Relaxed structures from a DFT study of interstitial Ag in Ga2O3 (R-3c)

They can include metastable forms and reference structures, such as a clean host or a free molecule. Learned potentials proposed many of the starting structures, and made any amorphous part.

A periodic cell (AgGa32O48, charge +1), relaxed in r2SCAN with forces of up to 0.17 eV/Å left:
81
Lattice="-4.9855 -8.6352 0 -9.971 0 0 -4.9855 -2.8784 -8.9624" pbc="T T T"
Ag -12.152 -7.314 -8.957
Ga -14.992 -8.648 -8.661
Ga -7.46 -4.336 -8.66
Ga -9.882 -8.754 -8.586
Ga -12.472 -4.264 -8.642
O -9.282 -7.075 -7.896
O -9.212 -4.458 -7.858
O -8.947 -10.156 -7.821
O -13.961 -10.058 -7.846
O -16.724 -8.766 -7.846
O -14.248 -7.102 -7.757
O -6.514 -5.783 -7.841
O -14.207 -4.477 -7.847
O -6.724 -2.789 -7.829
O -11.685 -2.722 -7.841
O -11.546 -5.619 -7.657
O -11.574 -8.9 -7.625
Ga -7.516 -7.213 -7.031
Ga -9.968 -2.875 -7.034
Ga -4.986 -2.915 -6.997
Ga -12.537 -7.184 -6.661
Ga -17.448 -10.091 -6.412
Ga -12.447 -10.101 -6.378
Ga -15.001 -5.783 -6.426
Ga -10.015 -5.737 -6.428
O -8.268 -5.915 -5.658
O -15.717 -10.194 -5.604
O -10.706 -10.242 -5.562
O -8.268 -8.518 -5.621
O -15.97 -7.217 -5.586
O -10.738 -4.169 -5.58
O -5.744 -4.206 -5.628
O -13.443 -2.895 -5.605
O -8.493 -2.885 -5.646
O -13.226 -8.547 -5.494
O -10.966 -7.165 -5.512
O -13.301 -5.901 -5.482
Ga -7.499 -4.336 -4.942
Ga -9.985 -8.653 -4.758
Ga -12.467 -4.306 -4.763
Ga -14.996 -8.641 -4.74
Ga -7.506 -7.213 -4.203
Ga -9.998 -2.86 -4.201
Ga -4.985 -2.885 -4.17
Ga -12.484 -7.193 -4.013
O -9.038 -4.358 -3.453
O -6.8 -2.942 -3.5
O -9.227 -7.348 -3.373
O -6.724 -5.619 -3.448
O -3.963 -4.317 -3.4
O -9.249 -1.298 -3.358
O -11.487 -8.643 -3.318
O -6.519 -8.616 -3.334
O -14.237 -7.32 -3.296
O -11.711 -5.62 -3.312
O -11.699 -3.001 -3.345
O -4.241 -1.323 -3.333
Ga -9.977 -5.788 -2.529
Ga -4.991 -5.717 -2.543
Ga -7.516 -1.421 -2.527
Ga -2.488 -1.444 -2.535
Ga -7.526 -4.264 -2.298
Ga -9.975 -8.653 -1.936
Ga -14.98 -8.607 -1.913
Ga -12.452 -4.326 -1.936
O -5.621 -4.231 -1.474
O -8.491 -5.848 -1.196
O -8.305 -2.731 -1.208
O -13.234 -8.757 -1.106
O -8.253 -8.805 -1.112
O -10.736 -7.085 -1.119
O -5.77 -7 -1.065
O -13.455 -5.763 -1.092
O -10.712 -4.456 -1.104
O -3.185 -2.749 -1.12
O -10.955 -1.411 -1.105
O -5.994 -1.445 -1.093
Ga -4.899 -2.832 -0.35
Ga -7.509 -7.279 -0.273
Ga -12.443 -7.204 -0.294
Ga -9.996 -2.863 -0.3

A periodic cell (AgGa32O48, charge +3, atomic moments summing to 1.9 μB), relaxed in r2SCAN:
81
Lattice="-4.9855 -8.6352 0 -9.971 0 0 -4.9855 -2.8784 -8.9624" pbc="T T T"
Ga -9.973 -8.66 -8.693
Ga -12.483 -4.304 -8.691
Ga -7.455 -4.308 -8.692
Ga -14.957 -8.636 -8.437
O -9.149 -7.069 -7.964
O -11.52 -5.814 -7.965
O -9.242 -4.386 -7.962
O -13.945 -10.076 -7.791
O -8.99 -10.066 -7.834
O -16.708 -8.79 -7.79
O -11.682 -8.761 -7.819
O -14.216 -7.04 -7.791
O -6.512 -5.738 -7.818
O -14.191 -4.452 -7.834
O -11.717 -2.771 -7.817
O -6.73 -2.752 -7.833
Ga -12.48 -7.211 -7.037
Ga -7.46 -7.204 -7.036
Ga -9.973 -2.858 -7.034
Ga -4.984 -2.88 -7.035
Ga -9.972 -5.756 -6.886
Ga -17.463 -10.068 -6.413
Ga -12.463 -10.093 -6.414
Ga -14.942 -5.751 -6.413
O -10.861 -7.239 -5.684
O -8.237 -5.79 -5.684
O -10.811 -4.249 -5.688
O -15.711 -10.22 -5.6
O -10.747 -10.249 -5.597
O -13.209 -8.504 -5.602
O -8.235 -8.465 -5.575
O -15.947 -7.191 -5.599
O -13.181 -5.912 -5.576
O -5.694 -4.189 -5.596
O -8.495 -2.902 -5.572
O -13.469 -2.841 -5.596
Ga -9.961 -8.742 -4.798
Ga -14.956 -8.637 -4.785
Ga -12.558 -4.277 -4.797
Ga -7.39 -4.257 -4.796
Ag -9.968 -5.757 -4.48
Ga -12.549 -7.26 -4.167
Ga -7.382 -7.24 -4.166
Ga -4.984 -2.879 -4.177
Ga -9.978 -2.772 -4.162
O -6.471 -8.675 -3.366
O -11.445 -8.615 -3.388
O -14.245 -7.327 -3.366
O -6.759 -5.605 -3.386
O -3.992 -4.325 -3.363
O -11.705 -3.051 -3.387
O -6.73 -3.013 -3.36
O -9.192 -1.265 -3.364
O -4.229 -1.297 -3.36
O -9.131 -7.27 -3.277
O -11.701 -5.726 -3.277
O -9.081 -4.276 -3.274
Ga -4.998 -5.766 -2.549
Ga -7.477 -1.424 -2.547
Ga -2.477 -1.449 -2.548
Ga -9.974 -5.761 -2.076
Ga -9.967 -8.659 -1.926
Ga -14.956 -8.636 -1.926
Ga -12.482 -4.312 -1.926
Ga -7.462 -4.307 -1.926
O -5.726 -4.477 -1.172
O -3.233 -2.726 -1.171
O -5.995 -1.441 -1.169
O -13.211 -8.764 -1.128
O -8.224 -8.746 -1.143
O -5.75 -7.065 -1.128
O -13.429 -5.779 -1.143
O -8.259 -2.755 -1.144
O -10.951 -1.45 -1.128
O -10.699 -7.131 -0.998
O -8.423 -5.704 -0.998
O -10.793 -4.447 -0.996
Ga -4.984 -2.882 -0.524
Ga -12.487 -7.208 -0.269
Ga -7.458 -7.212 -0.27
Ga -9.968 -2.856 -0.27

A periodic cell (AgGa76O114, charge +1), relaxed in r2SCAN:
191
Lattice="7.4783 10.0743 4.4812 12.4638 -1.4392 -4.4812 -4.9855 11.5135 -4.4812" pbc="T T T"
O 8.235 8.506 -7.839
O 5.742 10.175 -7.84
O 8.485 11.484 -7.838
Ga 7.483 10.067 -7.004
Ga 7.473 7.205 -6.435
Ga 5.004 11.474 -6.411
Ga 9.978 11.515 -6.426
O 9.093 4.507 -5.759
O 11.465 5.739 -5.578
O 6.472 5.785 -5.606
O 4.222 7.071 -5.604
O 9.219 7.091 -5.599
O 1.736 8.768 -5.599
O 6.721 8.765 -5.6
O 11.709 8.761 -5.602
O 4.001 10.066 -5.605
O 8.992 10.084 -5.597
O 1.741 11.383 -5.607
O 6.731 11.369 -5.57
O 11.707 11.382 -5.601
O 9.208 13.088 -5.613
O 11.477 14.393 -5.603
O 9.219 15.703 -5.608
O 4.244 13.029 -5.504
O 6.518 14.427 -5.51
Ga 7.419 4.358 -4.787
Ga 12.553 4.358 -4.789
Ga 0.003 8.643 -4.774
Ga 4.984 8.63 -4.776
Ga 9.975 8.667 -4.775
Ga 2.469 12.942 -4.755
Ga 7.494 12.939 -4.758
Ga 12.456 12.955 -4.779
Ga 9.976 17.274 -4.778
Ag 10.06 2.938 -4.48
Ga 12.532 1.393 -4.184
Ga 4.967 5.772 -4.188
Ga 9.98 5.849 -4.166
Ga -2.494 10.077 -4.184
Ga 2.487 10.067 -4.186
Ga 7.48 10.068 -4.177
Ga 12.46 10.074 -4.186
Ga 9.978 14.394 -4.189
Ga 12.46 18.686 -4.187
Ga 4.987 14.394 -4.006
O 8.473 0.011 -3.373
O 13.192 3.02 -3.381
O 5.949 4.331 -3.361
O 3.248 5.635 -3.365
O 8.239 5.612 -3.379
O 13.249 5.643 -3.36
O 5.746 7.325 -3.36
O 10.745 7.374 -3.353
O -1.51 8.639 -3.354
O 3.475 8.634 -3.363
O 8.461 8.633 -3.358
O 13.447 8.64 -3.358
O 0.754 9.941 -3.361
O 5.74 9.936 -3.363
O 10.727 9.959 -3.359
O -1.729 11.638 -3.359
O 3.23 11.633 -3.353
O 8.242 11.64 -3.356
O 13.21 11.645 -3.359
O 0.972 12.949 -3.356
O 10.954 12.956 -3.365
O -1.741 14.266 -3.359
O 8.249 14.253 -3.357
O 13.223 14.261 -3.357
O 10.727 15.965 -3.366
O 15.7 15.977 -3.394
O 8.469 17.275 -3.363
O 13.441 17.265 -3.366
O 10.726 18.585 -3.361
O 0.75 7.323 -3.349
O 5.975 12.935 -3.328
O 3.23 14.261 -3.328
O 5.754 15.98 -3.326
O 10.826 1.23 -3.233
O 8.139 2.957 -3.237
O 10.95 4.482 -3.183
Ga -2.514 7.225 -2.554
Ga 4.979 2.877 -2.526
Ga 14.949 2.883 -2.539
Ga 2.498 7.203 -2.538
Ga 7.48 7.194 -2.536
Ga 12.473 7.21 -2.52
Ga -0.001 11.504 -2.534
Ga 4.973 11.486 -2.543
Ga 9.981 11.521 -2.534
Ga 14.929 11.482 -2.548
Ga 7.51 15.835 -2.539
Ga 12.457 15.831 -2.538
Ga 2.473 15.854 -2.546
Ga 9.974 20.151 -2.536
Ga 9.947 2.87 -2.168
Ga 2.507 4.316 -1.957
Ga 14.956 8.631 -1.951
Ga 4.985 -0.006 -1.941
Ga 7.44 4.322 -1.932
Ga 12.477 4.354 -1.921
Ga -0.005 8.632 -1.943
Ga 4.994 8.63 -1.947
Ga 9.97 8.645 -1.94
Ga 2.464 12.95 -1.939
Ga 7.496 12.928 -1.939
Ga 12.466 12.952 -1.948
Ga -0.011 17.269 -1.95
Ga 4.997 17.3 -1.937
Ga 9.974 17.282 -1.95
O -0.611 4.251 -1.279
O 16.458 11.412 -1.236
O 4.22 12.805 -1.155
O 6.743 14.521 -1.153
O 3.994 15.849 -1.156
O 4.238 1.563 -1.114
O 1.542 2.861 -1.123
O 6.485 2.877 -1.093
O 4.234 4.188 -1.122
O 1.788 5.896 -1.126
O 6.719 5.893 -1.126
O 11.72 5.91 -1.078
O 16.693 5.88 -1.124
O 4.016 7.203 -1.12
O 8.992 7.191 -1.128
O 13.979 7.199 -1.118
O 1.734 8.504 -1.121
O 6.727 8.504 -1.12
O 11.703 8.508 -1.112
O 16.686 8.477 -1.123
O 4.228 10.195 -1.125
O 9.218 10.207 -1.117
O 14.18 10.195 -1.12
O 1.503 11.511 -1.117
O 6.497 11.495 -1.127
O 11.487 11.518 -1.121
O 9.224 12.819 -1.119
O 14.214 12.817 -1.107
O 1.718 14.533 -1.132
O 11.711 14.521 -1.125
O 8.999 15.838 -1.127
O 1.727 17.147 -1.13
O 6.739 17.149 -1.124
O 4.228 18.85 -1.116
O 6.494 20.151 -1.115
O 9.159 4.193 -1.018
Ga 4.985 14.393 -0.476
Ga 2.517 1.421 -0.296
Ga 4.983 5.759 -0.298
Ga 9.975 5.781 -0.275
Ga 17.445 10.011 -0.297
Ga 2.487 10.072 -0.3
Ga 7.483 10.069 -0.295
Ga 12.443 10.068 -0.292
Ga 9.98 14.393 -0.305
Ga 2.488 18.718 -0.303
Ga 4.978 2.881 0.303
Ga 2.524 7.213 0.298
Ga 7.475 7.202 0.294
Ga 12.469 7.204 0.308
Ga 4.982 11.49 0.274
Ga 9.978 11.513 0.295
Ga 14.901 11.489 0.303
Ga 2.471 15.848 0.272
Ga 7.498 15.839 0.28
O 5.785 13.076 1.025
O 3.433 14.347 1.014
O 5.718 15.741 1.027
O 5.733 4.455 1.115
O 3.47 5.755 1.12
O 8.46 5.777 1.127
O 5.739 7.067 1.116
O 10.726 7.078 1.131
O 3.26 8.773 1.118
O 8.231 8.768 1.119
O 13.223 8.769 1.126
O 5.969 10.081 1.127
O 10.946 10.073 1.125
O 3.245 11.374 1.095
O 8.24 11.38 1.122
O 13.191 11.378 1.125
O 10.731 13.083 1.119
O 8.483 14.393 1.082
Ga 4.993 8.633 1.944
Ga 9.961 8.645 1.949
Ga 7.518 12.955 1.919
Ga 4.961 14.381 2.169
Ga 7.477 10.082 2.535
O 6.498 8.641 3.358
O 9.21 9.946 3.361
O 6.719 11.667 3.374

A periodic cell (AgGa76O114, charge +3, atomic moments summing to 1.9 μB), relaxed in r2SCAN:
191
Lattice="7.4783 10.0743 4.4812 12.4638 -1.4392 -4.4812 -4.9855 11.5135 -4.4812" pbc="T T T"
O 8.227 8.512 -7.844
O 5.72 10.211 -7.837
O 8.444 11.514 -7.834
Ga 7.486 10.069 -7.013
Ga 7.47 7.216 -6.435
Ga 5.033 11.451 -6.395
Ga 9.948 11.512 -6.416
O 9.21 4.414 -5.574
O 11.478 5.75 -5.603
O 6.477 5.796 -5.596
O 4.219 7.069 -5.595
O 9.204 7.055 -5.599
O 1.732 8.796 -5.595
O 6.709 8.778 -5.609
O 11.7 8.756 -5.605
O 3.972 10.07 -5.579
O 8.981 10.066 -5.595
O 6.731 11.386 -5.591
O 11.678 11.371 -5.595
O 1.719 11.54 -5.591
O 4.099 12.991 -5.59
O 9.204 13.083 -5.587
O 6.472 14.375 -5.594
O 11.47 14.394 -5.609
O 9.211 15.698 -5.587
Ga 12.472 4.32 -4.769
Ga 7.465 4.396 -4.8
Ga -0.011 8.637 -4.754
Ga 4.989 8.622 -4.762
Ga 9.961 8.627 -4.78
Ga 7.482 12.947 -4.753
Ga 12.425 12.954 -4.8
Ga 9.972 17.262 -4.77
Ga 2.491 12.953 -4.318
Ga 12.467 1.443 -4.182
Ga 4.979 5.76 -4.185
Ga 9.983 5.763 -4.198
Ga 12.437 10.039 -4.177
Ga -2.503 10.08 -4.184
Ga 7.476 10.067 -4.181
Ga 9.954 14.394 -4.178
Ga 12.466 18.696 -4.197
Ga 2.515 10.023 -4.14
Ga 5.018 14.439 -4.138
O 10.69 1.293 -3.356
O 5.999 4.296 -3.359
O 10.971 4.342 -3.36
O 8.239 5.605 -3.357
O 13.231 5.618 -3.355
O 0.766 7.341 -3.356
O 5.746 7.316 -3.354
O 10.723 7.322 -3.365
O 8.457 8.629 -3.365
O 13.435 8.591 -3.387
O -1.508 8.652 -3.354
O 5.738 9.938 -3.366
O 0.764 9.977 -3.376
O -1.747 11.649 -3.368
O 8.217 11.642 -3.353
O 13.187 11.651 -3.422
O 5.934 12.947 -3.375
O 10.93 12.945 -3.359
O 8.216 14.264 -3.356
O 13.187 14.29 -3.389
O 10.715 15.956 -3.356
O 13.443 17.275 -3.363
O 10.739 18.553 -3.36
O 8.385 -0.01 -3.265
O 8.278 2.95 -3.265
O 13.203 3.005 -3.34
O 3.26 5.615 -3.34
O 3.487 8.606 -3.347
O 10.72 9.936 -3.346
O -1.772 14.264 -3.349
O 5.76 15.99 -3.347
O 15.708 15.971 -3.345
O 8.465 17.285 -3.34
O 3.227 11.579 -3.245
O 0.932 13.003 -3.247
O 3.314 14.277 -3.246
Ga 14.954 11.512 -2.81
Ga 4.902 2.95 -2.534
Ga 10.073 2.918 -2.531
Ga 14.942 2.88 -2.519
Ga -2.494 7.222 -2.537
Ga 2.499 7.181 -2.517
Ga 7.478 7.208 -2.537
Ga 12.453 7.174 -2.537
Ga -0.036 11.503 -2.508
Ga 5.012 11.494 -2.504
Ga 9.949 11.502 -2.54
Ga 7.487 15.842 -2.518
Ga 12.451 15.846 -2.538
Ga 2.496 15.866 -2.508
Ga 9.949 20.042 -2.534
Ga 7.476 1.437 -2.244
Ga 9.959 8.619 -1.957
Ga 14.964 8.57 -1.993
Ga 12.4 12.978 -1.996
Ga 17.501 12.994 -1.994
Ga 4.904 -0.01 -1.914
Ga 2.476 4.329 -1.935
Ga 12.484 4.326 -1.932
Ga 7.505 4.391 -1.916
Ga 0.001 8.625 -1.937
Ga 4.995 8.619 -1.933
Ga 7.485 12.96 -1.936
Ga -0.011 17.273 -1.934
Ga 4.995 17.29 -1.933
Ga 9.97 17.25 -1.934
Ga 2.49 12.951 -1.709
O 14.039 10.13 -1.354
O 16.613 11.412 -1.352
O 14.215 12.999 -1.354
O 4.237 1.599 -1.1
O 6.638 2.813 -1.111
O 1.518 2.887 -1.114
O -0.747 4.189 -1.108
O 4.257 4.177 -1.114
O 9.233 4.164 -1.098
O 1.742 5.884 -1.106
O 6.714 5.895 -1.112
O 11.71 5.875 -1.112
O 16.69 5.895 -1.121
O 4.008 7.189 -1.105
O 8.984 7.18 -1.13
O 13.971 7.186 -1.108
O 1.74 8.494 -1.127
O 6.732 8.503 -1.116
O 11.683 8.467 -1.116
O 16.666 8.527 -1.092
O 4.253 10.188 -1.112
O 9.23 10.201 -1.119
O 1.493 11.493 -1.083
O 6.508 11.513 -1.122
O 11.514 11.525 -1.094
O 4.253 12.82 -1.082
O 9.222 12.823 -1.123
O 1.726 14.546 -1.084
O 6.728 14.532 -1.127
O 11.701 14.529 -1.109
O 8.989 15.837 -1.106
O 4.006 15.862 -1.113
O 6.727 17.149 -1.105
O 1.732 17.152 -1.123
O 4.223 18.851 -1.116
O 6.491 20.14 -1.112
Ga 2.474 1.441 -0.283
Ga 4.987 5.765 -0.271
Ga 9.978 5.77 -0.281
Ga 2.509 10.04 -0.318
Ga 12.399 10.022 -0.318
Ga 17.524 10.046 -0.314
Ga 7.49 10.07 -0.3
Ga 5.003 14.425 -0.318
Ga 9.963 14.397 -0.288
Ga 2.488 18.724 -0.296
Ag 14.956 11.514 -0.148
Ga 4.926 2.884 0.338
Ga 2.499 7.182 0.305
Ga 7.483 7.199 0.298
Ga 12.464 7.188 0.298
Ga 5.026 11.51 0.306
Ga 9.96 11.52 0.282
Ga 7.486 15.847 0.304
Ga 2.477 15.87 0.304
O 5.761 4.423 1.105
O 3.48 5.741 1.126
O 8.465 5.761 1.114
O 5.75 7.054 1.129
O 10.732 7.078 1.128
O 3.265 8.752 1.124
O 8.238 8.767 1.115
O 13.22 8.805 1.123
O 5.975 10.074 1.135
O 10.966 10.089 1.124
O 3.255 11.353 1.061
O 8.239 11.384 1.116
O 5.782 13.098 1.093
O 10.697 13.087 1.12
O 3.494 14.413 1.062
O 8.46 14.408 1.125
O 5.743 15.724 1.123
O 13.246 11.452 1.215
Ga 5.006 8.626 1.944
Ga 9.956 8.633 1.945
Ga 7.499 12.957 1.944
Ga 7.494 10.075 2.523
O 6.492 8.652 3.363
O 9.227 9.95 3.351
O 6.765 11.643 3.367

A periodic cell (AgGa76O114, charge +2, atomic moments summing to 0.9 μB), relaxed in r2SCAN:
191
Lattice="7.4783 10.0743 4.4812 12.4638 -1.4392 -4.4812 -4.9855 11.5135 -4.4812" pbc="T T T"
O 8.236 8.501 -7.837
O 5.739 10.205 -7.844
O 8.475 11.492 -7.842
Ga 7.483 10.069 -7.009
Ga 7.471 7.207 -6.432
Ga 4.979 11.475 -6.405
Ga 9.978 11.519 -6.424
O 9.137 4.431 -5.66
O 11.455 5.741 -5.589
O 6.48 5.781 -5.602
O 4.228 7.067 -5.605
O 9.216 7.067 -5.6
O 1.737 8.767 -5.604
O 6.718 8.773 -5.605
O 11.705 8.76 -5.6
O 3.997 10.06 -5.606
O 8.984 10.084 -5.602
O 1.74 11.385 -5.614
O 6.719 11.396 -5.607
O 11.708 11.383 -5.597
O 9.203 13.09 -5.62
O 11.478 14.39 -5.6
O 9.218 15.701 -5.613
O 4.24 13.019 -5.497
O 6.509 14.434 -5.515
Ga 7.387 4.357 -4.752
Ga 12.548 4.355 -4.827
Ga 0.005 8.645 -4.779
Ga 4.983 8.629 -4.773
Ga 9.971 8.665 -4.78
Ga 7.49 12.945 -4.76
Ga 12.459 12.955 -4.775
Ga 9.975 17.268 -4.78
Ga 2.463 12.937 -4.742
Ag 9.968 2.878 -4.48
Ga 12.553 1.404 -4.212
Ga 4.958 5.775 -4.184
Ga 9.96 5.853 -4.169
Ga -2.494 10.083 -4.19
Ga 2.486 10.066 -4.187
Ga 7.478 10.065 -4.183
Ga 12.461 10.076 -4.185
Ga 9.978 14.389 -4.19
Ga 12.464 18.679 -4.182
Ga 4.986 14.397 -3.969
O 8.486 0.017 -3.375
O 13.187 3.027 -3.394
O 5.939 4.329 -3.35
O 3.243 5.635 -3.368
O 8.229 5.601 -3.367
O 13.21 5.624 -3.374
O 5.744 7.325 -3.361
O 10.741 7.359 -3.354
O 3.477 8.637 -3.361
O 8.46 8.624 -3.368
O 13.448 8.643 -3.353
O -1.505 8.651 -3.359
O 0.755 9.944 -3.361
O 5.74 9.937 -3.371
O 10.727 9.949 -3.363
O -1.736 11.642 -3.357
O 3.23 11.63 -3.352
O 8.238 11.637 -3.369
O 13.22 11.643 -3.351
O 10.958 12.953 -3.365
O -1.749 14.268 -3.36
O 8.246 14.254 -3.363
O 10.727 15.962 -3.367
O 15.715 15.952 -3.355
O 8.47 17.275 -3.374
O 13.45 17.261 -3.359
O 10.73 18.585 -3.364
O 10.805 1.328 -3.301
O 10.884 4.382 -3.267
O 0.753 7.326 -3.35
O 0.969 12.949 -3.346
O 5.975 12.934 -3.327
O 3.227 14.261 -3.317
O 13.232 14.255 -3.343
O 5.755 15.982 -3.32
O 8.12 2.941 -3.183
Ga -2.488 7.238 -2.558
Ga 4.965 2.879 -2.512
Ga 14.949 2.886 -2.54
Ga 2.499 7.207 -2.54
Ga 7.475 7.193 -2.532
Ga 12.472 7.204 -2.526
Ga -0.007 11.504 -2.531
Ga 4.971 11.482 -2.544
Ga 9.98 11.515 -2.542
Ga 14.942 11.499 -2.543
Ga 7.516 15.837 -2.545
Ga 12.456 15.825 -2.538
Ga 2.471 15.859 -2.537
Ga 9.971 20.147 -2.536
Ga 9.911 2.892 -2.113
Ga 2.511 4.32 -1.966
Ga 14.948 8.63 -1.951
Ga 9.979 17.28 -1.953
Ga 4.979 -0.009 -1.939
Ga 7.417 4.324 -1.9
Ga 12.482 4.332 -1.937
Ga -0.001 8.639 -1.949
Ga 4.991 8.626 -1.945
Ga 9.967 8.643 -1.943
Ga 2.458 12.945 -1.934
Ga 7.499 12.925 -1.942
Ga 12.473 12.943 -1.945
Ga -0.009 17.269 -1.937
Ga 5.002 17.302 -1.935
O -0.643 4.255 -1.296
O 16.536 11.448 -1.216
O 4.218 12.802 -1.159
O 6.744 14.523 -1.162
O 3.996 15.85 -1.153
O 4.234 1.562 -1.112
O 1.538 2.867 -1.131
O 6.471 2.872 -1.074
O 4.227 4.191 -1.116
O 1.785 5.895 -1.137
O 6.707 5.898 -1.115
O 11.697 5.882 -1.119
O 16.694 5.882 -1.119
O 4.008 7.203 -1.116
O 8.988 7.193 -1.132
O 13.972 7.189 -1.126
O 1.727 8.502 -1.115
O 6.725 8.503 -1.121
O 11.705 8.497 -1.12
O 16.68 8.472 -1.127
O 4.226 10.194 -1.121
O 9.219 10.206 -1.125
O 14.208 10.208 -1.106
O 1.503 11.507 -1.108
O 6.5 11.49 -1.136
O 11.492 11.509 -1.123
O 9.227 12.814 -1.127
O 14.234 12.805 -1.087
O 1.727 14.529 -1.117
O 11.72 14.514 -1.122
O 9.004 15.835 -1.135
O 1.733 17.148 -1.111
O 6.742 17.154 -1.128
O 4.23 18.847 -1.11
O 6.492 20.148 -1.121
O 9.139 4.207 -0.993
Ga 4.985 14.388 -0.507
Ga 2.517 1.419 -0.298
Ga 4.972 5.763 -0.286
Ga 9.971 5.787 -0.266
Ga 17.462 9.979 -0.313
Ga 2.487 10.07 -0.295
Ga 7.487 10.066 -0.301
Ga 12.443 10.058 -0.299
Ga 9.982 14.388 -0.312
Ga 2.492 18.72 -0.297
Ga 4.973 2.882 0.312
Ga 2.51 7.211 0.299
Ga 7.471 7.201 0.3
Ga 12.471 7.2 0.298
Ga 4.989 11.481 0.266
Ga 9.985 11.509 0.287
Ga 14.869 11.477 0.345
Ga 2.481 15.841 0.28
Ga 7.51 15.846 0.262
O 5.818 13.064 0.995
O 3.463 14.352 1.036
O 5.731 15.767 1.017
O 5.728 4.456 1.127
O 3.464 5.761 1.123
O 8.457 5.778 1.136
O 5.738 7.064 1.125
O 10.731 7.076 1.121
O 3.251 8.773 1.121
O 8.231 8.765 1.119
O 13.228 8.77 1.115
O 5.97 10.076 1.131
O 10.947 10.067 1.117
O 3.261 11.387 1.12
O 8.249 11.371 1.113
O 13.169 11.377 1.137
O 10.728 13.082 1.117
O 8.485 14.397 1.075
Ga 4.99 8.628 1.943
Ga 9.963 8.645 1.944
Ga 7.541 12.944 1.901
Ga 5.048 14.382 2.116
Ga 7.481 10.076 2.529
O 6.496 8.647 3.368
O 9.211 9.945 3.36
O 6.728 11.668 3.367
